Simulation summary

We ran LDA on LiFeNbO4 [Imma] (-1.2% uniaxial strain along [100]) and found that its cell volume per atom is 11 Å³/atom.

We ran PET-OMat-S (machine-learned potential) on the hafnium tantalum silicide HfTaSi₂ [R-3m] (under uniaxial strain of +2% in the [11-20] direction) and found that its cell volume per atom is 18 Å³/atom.

When Tl [P6₃/mmc] is calculated with r²SCAN+D3(BJ), the cell volume per atom is 29 Å³/atom. In experiments on it, the volume is 28.04 Å³/atom (5 K, diffraction).

We ran GGA-PBE on the lithium thallium fluoride LiTlF₄ [R-3m] and found that its cell volume per atom is 13 Å³/atom.

We ran GGA-PBEsol on the Zr-Al-Pb-Sn compound Zr₁₀AlPb₆Sn [P-31m] and found that its cell volume per atom is 22 Å³/atom.

When ordered Ta₀.₅Nb₀.₅N [Cm] (under uniaxial strain of -1.2% in the [001] direction) is calculated with PET-OMAD-S (machine-learned potential), the cell volume per atom is 11 Å³/atom.

We ran MACE-MPA-0 (machine-learned potential) on YScTa2O8 [C2] (+0.5% biaxial strain in the (001) plane) and found that its cell volume per atom is 12 Å³/atom.

When GaAl₅P₃As₃ [P3m1] is calculated with LDA, the cell volume per atom is 21 Å³/atom.

We ran r²SCAN on the cobalt platinum silicide Co₂Pt₃Si₁₀ [I4/mmm] (pressure: 1.5 GPa) and found that its cell volume per atom is 14 Å³/atom.

When the magnesium titanium oxide MgTiO₃ [C2/m] is calculated with GGA-PBEsol, the cell volume per atom is 12 Å³/atom. In experiments on MgTiO3 (R-3), the volume is 10.25 Å³/atom (diffraction).

We ran r²SCAN+rVV10 on the bismuth aluminum oxide BiAlO₃ [P4mm] (pressure: 2 GPa) and found that its cell volume per atom is 11 Å³/atom.

When the tungsten titanium oxide WTiO₄ [Pmn2₁] (-2% biaxial strain parallel to (001)) is calculated with r²SCAN, the cell volume per atom is 11 Å³/atom.

When WSTe [R3m] is calculated with r²SCAN+rVV10, the cell volume per atom is 21 Å³/atom.

We ran GGA-PBE on the Co-Ni-Al compound CoNiAl₂ [P2/m] (-0.75% biaxial strain parallel to (010)) and found that its cell volume per atom is 12 Å³/atom.

When the silver tantalum phosphide AgTaP₂ [R-3m] (pressure: 5 GPa) is calculated with GGA-PBE, the cell volume per atom is 17 Å³/atom.

We ran PET-OMat-S (machine-learned potential) on 6H-SiC [P6₃mc] (-1.2% biaxial strain parallel to (11-20)) and found that its cell volume per atom is 10 Å³/atom. Experimentally, unstrained SiC (6-layer polytype, P63mc) has a volume of 10.36 Å³/atom (diffraction).

When LiMnPO₄ [I-4] is calculated with PET-OMat-S (machine-learned potential), the cell volume per atom is 13 Å³/atom. Measurements on LiMnPO4 (Pnma) find a volume of 10.81 Å³/atom (diffraction).

When In7N2P3As2 [Cm] (-1.5% biaxial strain in the (010) plane) is calculated with GGA-PBEsol, the cell volume per atom is 22 Å³/atom.

We ran GGA-PBE on Mg3P2 [P-3m1] and found that its cell volume per atom is 20 Å³/atom. In experiments on Mg3P2 (Pn-3m), the volume is 20.75 Å³/atom (diffraction).

When the rubidium gallium copper arsenide RbGaCuAs₂ [P-4m2] (pressure: 6 GPa) is calculated with GGA-PBE, the cell volume per atom is 24 Å³/atom.

We ran PBE+D3 on ordered AlSe₀.₇₅S₀.₂₅ [P3m1] (under uniaxial strain of +1% in the [11-20] direction) and found that its cell volume per atom is 24 Å³/atom.

We ran PET-MAD-S 1.6 (machine-learned potential) on Ag₆SbBi [P-6m2] and found that its cell volume per atom is 22 Å³/atom.

We ran LDA on the strontium titanium tin oxide Sr₂TiSnO₆ [P4mm] (+2.25% biaxial strain parallel to (001)) and found that its cell volume per atom is 13 Å³/atom.

We ran PET-OMAD-S (machine-learned potential) on the gallium vanadium sulfide GaVS₄ [Cmcm] (-1.6% biaxial strain parallel to (001)) and found that its cell volume per atom is 20 Å³/atom.

When zinc-blende ZnS [F-43m] (+2.4% uniaxial strain along [111]) is calculated with Stillinger-Weber (force field), the cell volume per atom is 20 Å³/atom. Experimentally, unstrained ZnS (F-43m) has a volume of 19.09 Å³/atom (diffraction).

We ran PET-MAD-S 1.6+D3(BJ) (machine-learned potential) on ordered In₀.₅Ga₀.₅S₀.₂₅Se₀.₇₅ [P3m1] (+2% biaxial strain parallel to (0001)) and found that its cell volume per atom is 27 Å³/atom.

We ran r²SCAN+rVV10 on SrCd3O4 [Pm-3m] and found that its cell volume per atom is 14 Å³/atom.

We ran MACE-MPA-0 (machine-learned potential) on the calcium magnesium hafnium germanide CaMgHfGe₂ [Cmmm] and found that its cell volume per atom is 21 Å³/atom.

We ran GGA-PBEsol on SnSi3O8 [C2/m] and found that its cell volume per atom is 9 Å³/atom.

When NaTiSSe [Pmm2] is calculated with PET-OMat-S (machine-learned potential), the cell volume per atom is 27 Å³/atom.

We ran GGA-PBE on Zr2CN [Pmmm] and found that its cell volume per atom is 13 Å³/atom.

We ran PBE+D3(BJ) on ordered Cd₀.₂₅Mg₀.₂₅Zn₀.₅Te [Pmm2] (under uniaxial strain of +1.5% in the [010] direction) and found that its cell volume per atom is 32 Å³/atom.